Computed values

1. TiMoMn2Si2 [Pmc21, no. 26]: DFT (r2SCAN) maximum atomic magnetic moment μ_max 2.52 μ_B, volume magnetization μ_0M 0.60 T, magnitude of the spin polarization at the Fermi level 6 %, energy gain of the FM state over the most stable alternative spin configuration 17 meV per magnetic atom
2. Ni2Ir2S5 [Pbcn, no. 60]: r²SCAN+rVV10 maximum atomic magnetic moment μ_max 1.06 μ_B, volume magnetization μ_0M 0.00 T, energy gain of the FM state over the most stable alternative spin configuration -167 meV per magnetic atom
3. MgOs2O6 [C2/m, no. 12]: DFT (r2SCAN) maximum atomic magnetic moment μ_max 0.42 μ_B, volume magnetization μ_0M 0.00 T, energy gain of the FM state over the most stable alternative spin configuration -43.1 meV per magnetic atom
4. double perovskite Lu2NiMnO6: r²SCAN+U maximum atomic magnetic moment μ_max 2.70 μ_B, volume magnetization μ_0M 0.55 T, energy gain of the FM state over the most stable alternative spin configuration 9 meV per magnetic atom; vs experiment: saturation moment per atom = 0.52 μB (2.5 K, magnetometry)
5. MnZn2P2 [P-4m2, no. 115]: r²SCAN+rVV10 maximum atomic magnetic moment μ_max 3.72 μ_B, volume magnetization μ_0M 0.00 T, energy gain of the FM state over the most stable alternative spin configuration -334.2 meV per magnetic atom
6. BaNi2SiO6 [P-6m2]: r²SCAN+U (remark: the magnetic order is undecided) maximum atomic magnetic moment μ_max 1.68 μ_B, volume magnetization μ_0M 0.00 T, magnitude of the spin polarization at the Fermi level 0.00 %, energy gain of the FM state over the most stable alternative spin configuration -4 meV per magnetic atom
7. Ti2TcO6 [Pbcn, no. 60]: DFT (r2SCAN) maximum atomic magnetic moment μ_max 1.65 μ_B, volume magnetization μ_0M 0.37 T
8. Fe2S3 [Cc]: DFT (r2SCAN) maximum atomic magnetic moment μ_max 3.35 μ_B, volume magnetization μ_0M 0.00 T, energy gain of the FM state over the most stable alternative spin configuration -554.6 meV per magnetic atom
9. SrCoPdAs2 [I-4m2, no. 119]: DFT (r2SCAN) maximum atomic magnetic moment μ_max 1.77 μ_B, volume magnetization μ_0M 0.00 T, magnitude of the spin polarization at the Fermi level 0.00 %, energy gain of the FM state over the most stable alternative spin configuration -5 meV per magnetic atom
10. Ni4Pd5Cu [P4/mmm, no. 123]: DFT-LDA (remark: the magnetic order is undecided) maximum atomic magnetic moment μ_max 0.75 μ_B, volume magnetization μ_0M 0.34 T, magnitude of the spin polarization at the Fermi level 57 %, energy gain of the FM state over the most stable alternative spin configuration 1 meV per magnetic atom
11. Mn2InGaAl2Te6Se2 [Pm, no. 6]: r²SCAN+rVV10 maximum atomic magnetic moment μ_max 4.28 μ_B, volume magnetization μ_0M 0.00 T, energy gain of the FM state over the most stable alternative spin configuration -62 meV per magnetic atom
12. La3Ag3Al2 [Pm, no. 6]: DFT (r2SCAN) (remark: the magnetic order is undecided) maximum atomic magnetic moment μ_max 0.15 μ_B, volume magnetization μ_0M 0.02 T, magnitude of the spin polarization at the Fermi level 6 %, energy gain of the FM state over the most stable alternative spin configuration 0.0 meV per magnetic atom
13. FeNb2O7 [P-1, no. 2]: r²SCAN+U+rVV10 maximum atomic magnetic moment μ_max 3.99 μ_B, volume magnetization μ_0M 0.00 T, energy gain of the FM state over the most stable alternative spin configuration -11 meV per magnetic atom
14. ErFe4B [P6/mmm, no. 191]: DFT (r2SCAN) (remark: 4f moments left out) maximum atomic magnetic moment μ_max 2.78 μ_B, volume magnetization μ_0M 1.27 T, magnitude of the spin polarization at the Fermi level 7 %, energy gain of the FM state over the most stable alternative spin configuration 26 meV per magnetic atom; vs experiment: saturation moment per atom = 0.347 μB (CeCo4B type, 4.2 K)
15. Sc4CoRu7Sb4 [P-43m, no. 215]: DFT (r2SCAN) (remark: the magnetic order is undecided) maximum atomic magnetic moment μ_max 1.36 μ_B, volume magnetization μ_0M 0.05 T, magnitude of the spin polarization at the Fermi level 77 %
16. Lu2Mn2O5 [P-3m1]: r²SCAN+U maximum atomic magnetic moment μ_max 4.06 μ_B, volume magnetization μ_0M 0.00 T, energy gain of the FM state over the most stable alternative spin configuration -101 meV per magnetic atom
17. Ca2TiF6 [P-1, no. 2]: DFT (r2SCAN) (remark: the magnetic order is undecided) maximum atomic magnetic moment μ_max 1.35 μ_B, volume magnetization μ_0M 0.04 T, energy gain of the FM state over the most stable alternative spin configuration -39 meV per magnetic atom
18. TaN2 (tantalum dinitride) [P-6m2, no. 187]: DFT (r2SCAN) maximum atomic magnetic moment μ_max 0.28 μ_B, volume magnetization μ_0M 0.00 T, magnitude of the spin polarization at the Fermi level 0.00 %, energy gain of the FM state over the most stable alternative spin configuration -59 meV per magnetic atom
19. Mn3TiTc2O9 [Cc]: r²SCAN+U maximum atomic magnetic moment μ_max 4.14 μ_B, volume magnetization μ_0M 0.00 T, energy gain of the FM state over the most stable alternative spin configuration -113 meV per magnetic atom
20. CrSi2O5 [C2/m]: r²SCAN+U+rVV10 maximum atomic magnetic moment μ_max 2.90 μ_B, volume magnetization μ_0M 0.00 T, energy gain of the FM state over the most stable alternative spin configuration -165 meV per magnetic atom
21. NiCoMoS4 [Pm, no. 6]: r²SCAN+rVV10 (remark: the magnetic order is undecided) maximum atomic magnetic moment μ_max 0.45 μ_B, volume magnetization μ_0M 0.06 T, magnitude of the spin polarization at the Fermi level 31 %, energy gain of the FM state over the most stable alternative spin configuration 0.0 meV per magnetic atom
22. Sr2MgIn2N4 [P21/c, no. 14]: DFT (r2SCAN) maximum atomic magnetic moment μ_max 0.24 μ_B, volume magnetization μ_0M 0.00 T, energy gain of the FM state over the most stable alternative spin configuration -38 meV per magnetic atom
23. CuAsF5 [P21, no. 4]: r²SCAN+rVV10 maximum atomic magnetic moment μ_max 0.73 μ_B, volume magnetization μ_0M 0.00 T, energy gain of the FM state over the most stable alternative spin configuration -28 meV per magnetic atom
24. Ba2MgIrO6 [P-3m1, no. 164]: DFT (r2SCAN) (remark: the magnetic order is undecided) maximum atomic magnetic moment μ_max 1.12 μ_B, volume magnetization μ_0M 0.00 T
25. Ni2SiO5 [C2, no. 5]: r²SCAN+U maximum atomic magnetic moment μ_max 1.68 μ_B, volume magnetization μ_0M 0.00 T, energy gain of the FM state over the most stable alternative spin configuration -77 meV per magnetic atom
26. Y2W2Fe3Co12 [R-3m, no. 166]: DFT (r2SCAN) maximum atomic magnetic moment μ_max 2.53 μ_B, volume magnetization μ_0M 1.18 T, magnitude of the spin polarization at the Fermi level 39 %, energy gain of the FM state over the most stable alternative spin configuration 63 meV per magnetic atom
27. Mn2Zn3Sb4 [Pm, no. 6]: r²SCAN+rVV10 (remark: the magnetic order is undecided) maximum atomic magnetic moment μ_max 4.25 μ_B, volume magnetization μ_0M 0.44 T, magnitude of the spin polarization at the Fermi level 12 %, energy gain of the FM state over the most stable alternative spin configuration 0.0 meV per magnetic atom
28. Au2CmBr5 [P-1, no. 2]: r²SCAN+rVV10 maximum atomic magnetic moment μ_max 6.77 μ_B, volume magnetization μ_0M 0.00 T, energy gain of the FM state over the most stable alternative spin configuration -2 meV per magnetic atom
29. Ni2SiTe4 [R3m, no. 160]: r²SCAN+rVV10 (remark: the magnetic order is undecided) maximum atomic magnetic moment μ_max 0.43 μ_B, volume magnetization μ_0M 0.02 T, magnitude of the spin polarization at the Fermi level 3 %, energy gain of the FM state over the most stable alternative spin configuration 2 meV per magnetic atom
30. Li7Mn4Te8 [P3m1, no. 156]: DFT (r2SCAN) (remark: the magnetic order is undecided) maximum atomic magnetic moment μ_max 4.50 μ_B, volume magnetization μ_0M 0.48 T, magnitude of the spin polarization at the Fermi level 100 %, energy gain of the FM state over the most stable alternative spin configuration 2 meV per magnetic atom
31. K2ReCl2F4 [I4/mmm]: DFT (r2SCAN) maximum atomic magnetic moment μ_max 1.42 μ_B, volume magnetization μ_0M 0.00 T, energy gain of the FM state over the most stable alternative spin configuration -1 meV per magnetic atom
32. Tc2MnB [Cmcm, no. 63]: DFT (r2SCAN) maximum atomic magnetic moment μ_max 3.10 μ_B, volume magnetization μ_0M 0.00 T, magnitude of the spin polarization at the Fermi level 0.00 %, energy gain of the FM state over the most stable alternative spin configuration -195 meV per magnetic atom